First-principles data

At the PBE+D3(BJ) level, a 2D form of ZnWO₄ in C2/c (number of layers: 1) shows an electron affinity (EA) of 4.1 eV.
At the WC level, Cl substituting for O (site 1 of 2) in Cs3TaO8 in I-42m (1 in 16) (remark: doubtful: it includes the strain energy of another functional's geometry) shows an energy of substitution of -0.3 eV.
At the GGA-PBEsol level, the K_Ba defect in cubic perovskite BaSnO₃ (1-in-7 replacement) shows a lattice parameter a of 4.132 Å, a mean distance between the dopant and its 12 nearest neighbours of 2.977 Å and a relative change in volume per atom of -0.192 %.
At the LDA+SOC level, a 2D form of TaS₂ in R3̄m (number of layers: 1) shows a D(E) averaged from about 0.2 eV below to about 0.2 eV above E_F of 0.529 states/eV per atom.
At the LDA level, the (010) In₃Al₂GaP₃As₃ surface in Cm (thickness t = 12.3 Å) shows an electron affinity (EA) of 4.2 eV.
According to PET-OMAD-S (machine-learned potential), the (010) ZrTiN surface in Cmmm (thickness t = 11.5 Å) has a surface energy of 2.3 J/m2.
According to r²SCAN, the Bi_Ge defect in GeSi₂C₂Sn in I4̄m2 (1-in-5 replacement) has a D(E) averaged from about 0.4 eV below to about 0.4 eV above E_F of 0.108 states/eV per atom.
At the r²SCAN level, the (112̄0) InAl₂Sb₃ surface in P3m1 (thickness t = 4.4 Å) shows a mean nearest-neighbour distance of 2.654 Å, a z_max − z_min of the slab's atomic positions of 3.086 Å and a minimum atomic pair distance r_min of 2.618 Å.
At the GGA-PBE level, the (101̄0) FeBC surface in P6₃mc (thickness t = 7.1 Å) (remark: doubtful: the cells may differ in a second way, such as a distortion that only some of them made, so their differences needn't come from the stated change) shows a mean nearest-neighbour distance of 1.744 Å, a z_max − z_min of the slab's atomic positions of 6.202 Å and a minimum atomic pair distance r_min of 1.506 Å.
At the GGA-PBEsol level, orthorhombic Ag₃Sn shows an atomic volume of 18 Å^3/atom. When it is measured, the volume is 18.49 Å³/atom (diffraction).
According to GGA-PBEsol, Au3In in Pmmn has a lattice parameter a of 4.711 Å, a unit-cell parameter b of 5.927 Å, a c lattice constant of 5.128 Å, a ρ_calc of 16.37 g/cm3, a mean nearest-neighbour distance of 2.899 Å and a minimum atomic pair distance r_min of 2.895 Å. As measured, Au3In (Pmmn) has a = 4.746, b = 5.864, c = 5.168 Å (diffraction, on the paper's own axes).
At the GGA-PBEsol level, ordered Zr₀.₄Ti₀.₆N in R3̄m shows a D(E) averaged from about 0.4 eV below to about 0.4 eV above E_F of 0.378 states/eV per atom.
At the MACE-MPA-0 (machine-learned potential) level, BaTiNi₂Sb₂ in R3m shows a shear modulus (VRH average) of 36.13 GPa, a Young's modulus (Voigt–Reuss–Hill average) of 91.69 GPa, a second-order elastic constant C11 of 122.2 GPa, a second-order elastic constant C12 of 46.48 GPa, a second-order elastic constant C13 of 40.08 GPa and a second-order elastic constant C33 of 101.2 GPa.
At the SevenNet-l3i5+D3(BJ) (machine-learned potential) level, Li₂TaNbO₆ in R3̄ (remark: without LO-TO splitting) shows a top zone-centre optical mode of 876 cm-1.
At the GGA-PBEsol level, the Mo_W defect (site 2 of 4) in ordered WGe₀.₇₅Si₁.₂₅ in Cm (1-in-12 replacement) shows an energy of substitution of -0.6 eV.
According to GGA-PBEsol, the V_P× defect in SrCuP in P6₃/mmc (24-atom supercell) has a D(E) averaged from about 0.4 eV below to about 0.4 eV above E_F of 0.264 states/eV per atom.